Calculated properties

Crystal; Symmetry; lab value; Theory; Remark; Result
Tm₂Ru₃Al; P6₃/mmc; -; r2SCAN meta-GGA; 4f moments left out; magnetization M 0.4 μB per atom
NaSbSe₂; P1̄; -; DD-r2SCANH with spin-orbit coupling; -; excess of the smallest direct bandgap over the fundamental bandgap at the DD-r2SCANH level 0.16 eV
NaTmF₄; Cmcm; -; r2SCAN meta-GGA; -; volume 12 Å³ per atom
CsCuCl3; C2/c; -; r2SCAN meta-GGA; -; "ρ 3.62 g/cm3; ΔE vs. competing phases -19 meV atom⁻¹; E_coh 3.10 eV atom⁻¹"
rubidium triiodoplumbate (RbPbI₃); Pnma; -; r2SCAN+rVV10; -; "ρ 5.28 g/cm3; ΔE vs. competing phases -15 meV atom⁻¹; E_coh 2.81 eV atom⁻¹"
TlPb₂Ta₃O₁₀; Amm2; -; r2SCAN meta-GGA; -; theoretical bandgap 2.7 eV
MnFeAl₂; Pmmm; -; r2SCAN meta-GGA; -; "ρ 5.16 g/cm3; ΔE vs. competing phases 22 meV atom⁻¹; E_coh 4.03 eV atom⁻¹; total DOS at the Fermi energy 0.40 per eV per atom"
BaFeO₃; C2/m; BaFeO3 (perovskite type): density 6.303 g/cm³ (X-ray cell volume); r2SCAN meta-GGA; -; "ρ 6.18 g/cm3; ΔE vs. competing phases 14 meV atom⁻¹; E_coh 5.29 eV atom⁻¹"
LuBiO3; Pnma; -; r2SCAN+rVV10; -; volume 15 Å³ per atom
Rb₅NaP₂; P6̄m2; -; LAK; -; magnetization M 0.0 μB per atom
PbScO2F; Cmcm; -; HSE06 hybrid DFT; -; theoretical direct gap Eg^dir 3.88 eV
Tl₂AgBSe₄; P1̄; -; GGA-PBEsol; -; formation energy -0.2 eV atom⁻¹
yavapaiite-type BaGe(PO₄)₂; -; -; GGA-PBE; -; formation energy -2.3 eV atom⁻¹
MgGa2S4; I-4; MgGa2S4 (C2/c): volume 20.81 Å³/atom (diffraction); r2SCAN+rVV10; -; volume 22 Å³ per atom
BaCaB₄O₈; P2; -; r2SCAN meta-GGA; -; formation energy -2.9 eV atom⁻¹
Ba2LaNbO6; C2/m; -; r2SCAN meta-GGA; -; "shear modulus μ 42 GPa; tensile modulus 114 GPa"
matlockite-type barium fluoride chloride; -; -; DD-r2SCANH with spin-orbit coupling; -; excess of the smallest direct bandgap over the fundamental bandgap at the DD-r2SCANH level 0.00 eV
TiCo₄Be₂Si; I4/mmm; -; r2SCAN meta-GGA; -; "ρ 6.81 g/cm3; E_coh 4.84 eV atom⁻¹; total DOS at the Fermi energy 0.216 per eV per atom"
CsMnBr3; P63/mmc; -; PBEsol+DMFT at 600 K; -; share of the density of states projected onto magnetic ions at the poorer edge of that gap 47 %
MnCrAsO₆; P4₂nm; -; r2SCAN+U; -; "degree of spin polarisation of a current flowing in the best direction 0.0 %; max. AM spin splitting 0.00 eV; avg. altermagnetic splitting ΔE_avg 0.000 eV; energy gain of the most stable altermagnetic configuration over the lowest non-altermagnetic one -12.2 meV per magnetic atom"
4H-stannic sulfide; -; SnS2 (hexagonal, P-3m1): density 4.51 g/cm³; rev-vdW-DF2; -; "ρ 4.37 g/cm3; ΔE vs. competing phases -34 meV atom⁻¹"
BaTiF6; Fm-3m; -; HSE06 hybrid DFT; -; "theoretical direct gap Eg^dir 7.27 eV; ρ 2.79 g/cm3; ΔE vs. competing phases 14 meV atom⁻¹"
CoTeCl5F; P1; -; r2SCAN+U; the magnetic order is undecided; magnetization M 0.4 μB per atom
thallium(III) oxide fluoride (TlOF); R3̄m; TlOF (cubic, I213): density 9.9 g/cm³; r2SCAN meta-GGA; -; "ρ 9.99 g/cm3; ΔE vs. competing phases 56 meV atom⁻¹; E_coh 3.27 eV atom⁻¹; total DOS at the Fermi energy 0.01 per eV per atom"